Calculated properties

| compound | symmetry | theory | result | lab value |
|---|---|---|---|---|
| Li5Mn3Al2O10 | P-1 | DFT-PBE | highest magnetic moment on any atom 3.08 μ_B; magnetization 0.00 T; energy of the lowest non-ferromagnetic order relative to the ferromagnetic state -92 meV per magnetic atom | - |
| CuF3 | No. 167 | DFT-PBE | highest magnetic moment on any atom 0.85 μ_B; magnetization 0.00 T; energy of the lowest non-ferromagnetic order relative to the ferromagnetic state -117 meV per magnetic atom | - |
| Mn3SnC | Pm-3m | DFT (r2SCAN) | highest magnetic moment on any atom 3.04 μ_B; magnetization 0.00 T; magnitude of the spin polarisation P at the Fermi energy 0.0 %; energy of the lowest non-ferromagnetic order relative to the ferromagnetic state -86 meV per magnetic atom | ordered moment 2.4 μB (cubic antiperovskite, powder, for Mn, neutron diffraction), saturation moment per atom 0.234 μB (cubic antiperovskite, powder, 5 K, SQUID magnetization) |
| ZrFe6Al6 | Immm | DFT (r2SCAN) | highest magnetic moment on any atom 2.24 μ_B; magnetization 0.79 T; magnitude of the spin polarisation P at the Fermi energy 10 % | - |
| ZrCo5 | P6/mmm | DFT (r2SCAN) | highest magnetic moment on any atom 1.84 μ_B; magnetization 1.12 T; magnitude of the spin polarisation P at the Fermi energy 58 %; energy of the lowest non-ferromagnetic order relative to the ferromagnetic state 119 meV per magnetic atom | - |
| TaMn2CoO6 | No. 1 | DFT (r2SCAN) | highest magnetic moment on any atom 4.04 μ_B; magnetization 0.00 T; energy of the lowest non-ferromagnetic order relative to the ferromagnetic state -46 meV per magnetic atom | - |
| PdNi2Mn3As3 | No. 44 | DFT (r2SCAN) | highest magnetic moment on any atom 3.88 μ_B; magnetization 1.01 T; magnitude of the spin polarisation P at the Fermi energy 61 %; energy of the lowest non-ferromagnetic order relative to the ferromagnetic state 148 meV per magnetic atom | - |
| VF2 | No. 61 | r2SCAN+U+rVV10 | highest magnetic moment on any atom 2.26 μ_B; magnetization 0.00 T; energy of the lowest non-ferromagnetic order relative to the ferromagnetic state -26 meV per magnetic atom | - |
| Co3Mo3Ge2P | No. 189 | DFT-PBE | highest magnetic moment on any atom 0.52 μ_B; magnetization 0.22 T; magnitude of the spin polarisation P at the Fermi energy 23 %; energy of the lowest non-ferromagnetic order relative to the ferromagnetic state 5 meV per magnetic atom | - |
| Li3V2O5 | P21/m | r2SCAN+U | highest magnetic moment on any atom 1.46 μ_B; magnetization 0.00 T; energy of the lowest non-ferromagnetic order relative to the ferromagnetic state -34.6 meV per magnetic atom | - |
| MnHPO4 | No. 8 | r2SCAN+U | highest magnetic moment on any atom 4.25 μ_B; magnetization 0.00 T; energy of the lowest non-ferromagnetic order relative to the ferromagnetic state -76 meV per magnetic atom | - |
| VMnLiO4 | No. 63 | r2SCAN+U | highest magnetic moment on any atom 4.19 μ_B; magnetization 0.00 T; energy of the lowest non-ferromagnetic order relative to the ferromagnetic state -9.3 meV per magnetic atom | - |